Computed values

orthorhombic Zr3Fe in Cmcm, orthorhombic
functional: EAM (force field)
volume per atom: 19.2 Å³/atom
experiment: volume 20.09 Å³/atom (diffraction)